Within r2SCAN meta-GGA, GaAlN2 [P3m1] is found to have a high-frequency dielectric constant ε∞ (r2SCAN) of 4.77. Experimentally, Al0.5Ga0.5N (alloy, P63mc) has an electronic permittivity of 4.4 (film, in the basal plane, infrared ellipsometry).

Mg2Zn3SeS4 [Cmc2_1, no. 36] was studied in r2SCAN meta-GGA, where its high-frequency dielectric constant ε∞ (r2SCAN) equals 4.82.

HgGa4As4S [R3m] was studied in r2SCAN meta-GGA, where its high-frequency dielectric constant ε∞ (r2SCAN) equals 11.24.

Within r2SCAN meta-GGA, Lu6WO12 [R-3, no. 148] is found to have a high-frequency dielectric constant ε∞ (r2SCAN) of 4.39.

Within r2SCAN meta-GGA, Sb(N3)Cl4 [P2_1/c, no. 14] is found to have a high-frequency dielectric constant ε∞ (r2SCAN) of 3.13.

Within r2SCAN meta-GGA, tetragonal chalcocite (Cu2S) is found to have a high-frequency dielectric constant ε∞ (r2SCAN) of 11.66.

Within r2SCAN meta-GGA, AsI7 [P-42_1m, no. 113] is found to have a high-frequency dielectric constant ε∞ (r2SCAN) of 6.46.

Mg7SiN6 [Ibam, no. 72] was studied in r2SCAN meta-GGA, where its high-frequency dielectric constant ε∞ (r2SCAN) equals 4.84.